Calculated properties

Bi3NbO7 (C2221) | r²SCAN | unit-cell edge length a: 7.885 Å | unit-cell edge length b: 10.91 Å | lattice parameter c: 7.614 Å | volumetric mass density: 8.432 g/cc | nearest-neighbor distance averaged over all atoms: 2.128 Å | d_min(O–first shell): 1.908 Å
W (Fd-3m) | r²SCAN | unit-cell edge length a: 7.359 Å | volumetric mass density: 18.38 g/cc | nearest-neighbor distance averaged over all atoms: 2.752 Å | d_min(W–first shell): 2.602 Å | largest W–ligand distance in the first coordination shell: 3.187 Å; vs measured: W (cubic, Im-3m): density = 19.3 g/cm³
Y2SO6 (I-42m) | HSE06 | unit-cell edge length a: 3.999 Å | lattice parameter c: 14.17 Å | volumetric mass density: 4.483 g/cc | nearest-neighbor distance averaged over all atoms: 1.813 Å
Cu3SbS4 (P-43m) | r²SCAN | unit-cell edge length a: 5.560 Å | volumetric mass density: 4.257 g/cc | nearest-neighbor distance averaged over all atoms: 2.400 Å | largest S–ligand distance in the first coordination shell: 2.404 Å; vs measured: Cu3SbS4 (famatinite, I-42m): density = 4.687 g/cm³ (298 K, mineral, pycnometric)
SnBr2 (Pnma), +3% axial strain in the [001] direction | r²SCAN+rVV10 | unit-cell edge length a: 8.396 Å | unit-cell edge length b: 4.184 Å | lattice parameter c: 10.76 Å | volumetric mass density: 4.893 g/cc | nearest-neighbor distance averaged over all atoms: 2.813 Å | d_min(Sn–first shell): 2.778 Å; vs measured: SnBr2 (Pnma): a = 8.394, b = 4.237, c = 10.525 Å (X-ray powder diffraction, on the paper's own axes); unstrained SnBr2 (Pnma): density = 4.923 g/cm³
MgTi2O4 (Fd-3m), -1.2% uniaxial strain along [111] | r²SCAN | unit-cell edge length a: 8.451 Å | volumetric mass density: 4.051 g/cc | nearest-neighbor distance averaged over all atoms: 1.975 Å | d_min(Ti–first shell): 2.047 Å | largest Ti–ligand distance in the first coordination shell: 2.049 Å | mean strain normal to the load axis: 0.405 %; vs measured: unstrained MgTi2O4 (spinel, Fd-3m): a = 8.474 Å (normal spinel), density = 4.05 g/cm³ (pycnometry)
Ag2Te2S (C2/m), -3% uniaxial strain along [010] | r²SCAN | unit-cell edge length a: 17.77 Å | unit-cell edge length b: 4.196 Å | lattice parameter c: 7.280 Å | volumetric mass density: 6.158 g/cc | nearest-neighbor distance averaged over all atoms: 2.553 Å | d_min(S–first shell): 2.431 Å
Al2ZnCu3 (Imma), biaxial ε_∥ = -3.6%, (001) plane | r²SCAN | unit-cell edge length a: 3.983 Å | unit-cell edge length b: 5.737 Å | lattice parameter c: 12.71 Å | volumetric mass density: 7.088 g/cc | nearest-neighbor distance averaged over all atoms: 2.450 Å | d_min(Zn–first shell): 2.467 Å
GaNi4Zr2Sb (P-3m1), +1% axial strain in the [1-100] direction | r²SCAN | unit-cell edge length a: 4.161 Å | lattice parameter c: 8.155 Å | volumetric mass density: 8.325 g/cc | nearest-neighbor distance averaged over all atoms: 2.529 Å | d_min(Sb–first shell): 2.523 Å | largest Sb–ligand distance in the first coordination shell: 2.531 Å
CdSnBr6 (R-3) | r²SCAN | unit-cell edge length a: 6.724 Å | lattice parameter c: 18.43 Å | volumetric mass density: 4.907 g/cc | nearest-neighbor distance averaged over all atoms: 2.660 Å
PbLaO2Br (I4mm) | r²SCAN | unit-cell edge length a: 4.103 Å | lattice parameter c: 13.22 Å | volumetric mass density: 6.833 g/cc | nearest-neighbor distance averaged over all atoms: 2.564 Å
Ga6NP5 (P3m1), biaxial ε_∥ = +1%, (0001) plane | r²SCAN | unit-cell edge length a: 3.797 Å | lattice parameter c: 18.30 Å | volumetric mass density: 4.268 g/cc | nearest-neighbor distance averaged over all atoms: 2.267 Å | d_min(Ga–first shell): 1.959 Å | largest Ga–ligand distance in the first coordination shell: 2.353 Å
NbLa3O7 (Pnma), biaxial ε_∥ = -2.4%, (100) plane | r²SCAN | unit-cell edge length a: 7.912 Å | unit-cell edge length b: 10.90 Å | lattice parameter c: 7.500 Å | volumetric mass density: 6.381 g/cc | nearest-neighbor distance averaged over all atoms: 2.137 Å | d_min(O–first shell): 1.950 Å; vs measured: NbLa3O7 (Pnma): a = 7.747, b = 11.149, c = 7.611 Å (diffraction, on the paper's own axes)
NiPd2CoFe4 (I4/mmm) | PBEsol | unit-cell edge length a: 5.149 Å | lattice parameter c: 7.262 Å | volumetric mass density: 9.553 g/cc | nearest-neighbor distance averaged over all atoms: 2.571 Å | d_min(Pd–first shell): 2.571 Å | largest Pd–ligand distance in the first coordination shell: 2.575 Å
ZnAuAs (F-43m) | r²SCAN | unit-cell edge length a: 6.128 Å | volumetric mass density: 9.735 g/cc | nearest-neighbor distance averaged over all atoms: 2.654 Å
Sn4AuPt2 (R-3m) | r²SCAN | unit-cell edge length a: 4.401 Å | lattice parameter c: 27.67 Å | volumetric mass density: 11.40 g/cc | nearest-neighbor distance averaged over all atoms: 2.753 Å | d_min(Sn–first shell): 2.699 Å | largest Sn–ligand distance in the first coordination shell: 2.932 Å
InCo6Fe5 (Immm), biaxial ε_∥ = -1.6%, (001) plane | PBEsol | unit-cell edge length a: 3.952 Å | unit-cell edge length b: 5.660 Å | lattice parameter c: 12.20 Å | volumetric mass density: 9.098 g/cc | nearest-neighbor distance averaged over all atoms: 2.394 Å | d_min(Fe–first shell): 2.365 Å
Al5Sb3Te3 (Pmm2) | HSE06 | unit-cell edge length a: 4.291 Å | unit-cell edge length b: 12.87 Å | lattice parameter c: 6.162 Å | volumetric mass density: 4.308 g/cc | nearest-neighbor distance averaged over all atoms: 2.625 Å | d_min(Te–first shell): 2.556 Å
Sn2Si4GeC (Pm), at 6 GPa | r²SCAN | unit-cell edge length a: 6.584 Å | unit-cell edge length b: 3.816 Å | lattice parameter c: 6.659 Å | volumetric mass density: 4.599 g/cc | nearest-neighbor distance averaged over all atoms: 2.167 Å | d_min(Si–first shell): 1.908 Å
ordered Mo0.75W0.25O3 (Cm), biaxial ε_∥ = +2%, (001) plane | r²SCAN+rVV10 | unit-cell edge length a: 7.886 Å | unit-cell edge length b: 7.554 Å | lattice parameter c: 7.054 Å | volumetric mass density: 5.534 g/cc | nearest-neighbor distance averaged over all atoms: 1.772 Å | d_min(Mo–first shell): 1.673 Å
CoPt5Mn2 (P3m1), biaxial ε_∥ = +1.5%, (0001) plane | PBEsol | unit-cell edge length a: 2.774 Å | lattice parameter c: 17.25 Å | volumetric mass density: 16.54 g/cc | nearest-neighbor distance averaged over all atoms: 2.596 Å | d_min(Co–first shell): 2.444 Å | largest Co–ligand distance in the first coordination shell: 2.774 Å
LaH2I (R-3m) | r²SCAN+D3(BJ) | unit-cell edge length a: 4.098 Å | lattice parameter c: 34.11 Å | volumetric mass density: 5.378 g/cc | nearest-neighbor distance averaged over all atoms: 2.603 Å
In2AlAsSb2 (F222), +1% uniaxial strain along [001] | r²SCAN | unit-cell edge length a: 3.114 Å | unit-cell edge length b: 7.873 Å | lattice parameter c: 24.25 Å | volumetric mass density: 6.424 g/cc | nearest-neighbor distance averaged over all atoms: 2.826 Å | d_min(In–first shell): 2.847 Å
Sn2ZrHf2Se10 (P-3m1), biaxial ε_∥ = -1%, (0001) plane | HSE06+D3 | unit-cell edge length a: 3.737 Å | lattice parameter c: 31.89 Å | volumetric mass density: 6.352 g/cc | nearest-neighbor distance averaged over all atoms: 2.670 Å | d_min(Hf–first shell): 2.660 Å | largest Hf–ligand distance in the first coordination shell: 2.661 Å
C5H6N2O4 (P-1) | HSE06+D3 | unit-cell edge length a: 3.664 Å | unit-cell edge length b: 9.766 Å | lattice parameter c: 10.14 Å | volumetric mass density: 1.630 g/cc | nearest-neighbor distance averaged over all atoms: 1.105 Å | d_min(O–first shell): 0.989 Å
NiAs-type SnIr, biaxial ε_∥ = +0.75%, (11-20) plane | r²SCAN | unit-cell edge length a: 4.007 Å | lattice parameter c: 5.685 Å | volumetric mass density: 13.17 g/cc | nearest-neighbor distance averaged over all atoms: 2.705 Å | d_min(Ir–first shell): 2.705 Å | largest Ir–ligand distance in the first coordination shell: 2.842 Å; vs measured: unstrained SnIr (NiAs type, P63/mmc): a = 3.98, c = 5.56 Å
BeZnSeTe (Pmm2), -2% biaxial strain in the (010) plane | r²SCAN | unit-cell edge length a: 3.898 Å | unit-cell edge length b: 4.057 Å | lattice parameter c: 5.572 Å | volumetric mass density: 5.295 g/cc | nearest-neighbor distance averaged over all atoms: 2.361 Å | d_min(Te–first shell): 2.434 Å
SnSr2F8 (C2/m) | r²SCAN | unit-cell edge length a: 10.17 Å | unit-cell edge length b: 7.662 Å | lattice parameter c: 4.726 Å | volumetric mass density: 4.261 g/cc | nearest-neighbor distance averaged over all atoms: 2.134 Å | lattice angle β of the conventional cell: 109.2 °
In2BiLaO6 (Pmn21), biaxial ε_∥ = +1%, (010) plane | PBEsol | unit-cell edge length a: 8.246 Å | unit-cell edge length b: 5.942 Å | lattice parameter c: 5.687 Å | volumetric mass density: 8.027 g/cc | nearest-neighbor distance averaged over all atoms: 2.193 Å | d_min(O–first shell): 2.153 Å
VCdF6 (Fm-3m), treated as non-magnetic | PBEsol | unit-cell edge length a: 8.097 Å | volumetric mass density: 3.471 g/cc | nearest-neighbor distance averaged over all atoms: 1.886 Å
ZnAuSb (P63mc), +3% biaxial strain in the (0001) plane | PBEsol | unit-cell edge length a: 4.441 Å | lattice parameter c: 7.772 Å | volumetric mass density: 9.609 g/cc | nearest-neighbor distance averaged over all atoms: 2.640 Å | d_min(Zn–first shell): 2.599 Å | largest Zn–ligand distance in the first coordination shell: 2.599 Å
Co4In3Ge (P4/mmm), at 10 GPa | PBEsol | unit-cell edge length a: 2.881 Å | lattice parameter c: 12.63 Å | volumetric mass density: 10.35 g/cc | nearest-neighbor distance averaged over all atoms: 2.535 Å | average distance from the In site to its first coordination shell: 2.749 Å